Computed values

| crystal | symmetry | method | remark | volume [Å³ per atom] | measured |
|---|---|---|---|---|---|
| EuKGeS₄ | P2₁ | vdW-DF2 | - | 28.2 | volume = 25.33 Å³/atom (167 K, diffraction) |
| α-Sr3(PO4)2 | R-3m | B3LYP | - | 13.2 | volume = 12.69 Å³/atom (diffraction) |
| NaSi3BO8 | P-1 | BEEF-vdW | - | 11.7 | volume = 11.33 Å³/atom (diffraction) |
| ZnLiPO₄ | Cc | HSE06+D3 | - | 11.6 | volume = 11.97 Å³/atom (diffraction) |
| BaCoF4 | Cmc21 | DFT (LDA) | - | 13.6 | volume = 15.11 Å³/atom (296 K, diffraction) |
| chalcopyrite ZnGeP₂ | - | vdW-DF3-opt2 | - | 20.1 | volume = 20.05 Å³/atom (diffraction) |
| Au₂Hf | I4/mmm | OFR2 | - | 18.0 | - |
| In₄P₆S₁₈ | P2₁/c | BEEF-vdW | - | 24.9 | volume = 22.39 Å³/atom (diffraction) |
| Ti₃O₇H₂ | C2/m | vdW-DF2 | - | 12.4 | volume = 11.31 Å³/atom (300 K, diffraction) |
| Pb₂KCl₅ | P2₁/c | DFT-HSE06 | it relaxed far from the starting structure | 28.7 | volume = 27.44 Å³/atom (diffraction) |
| gamma′-AlNi₃ | Pm3̄m | AM05 | - | 10.9 | - |
| alpha-Sn | - | DFT-HSE06 | - | 35.2 | volume = 34.19 Å³/atom (diffraction) |
| SnCs₂I₆ double perovskite | - | optB86b-vdW | - | 43.4 | volume = 43.67 Å³/atom (293 K, diffraction) |
| rocksalt LaS | - | PBEsol, at 300 K with vibrations, on the crystal relaxed again in that | - | 24.7 | volume = 25.08 Å³/atom (diffraction) |
| FeNbSb | F4̄3m | HSE06+D3 | - | 16.3 | - |
| Pd3Pb | Pm-3m | DFT (LDA) | - | 16.0 | volume = 16.16 Å³/atom (diffraction) |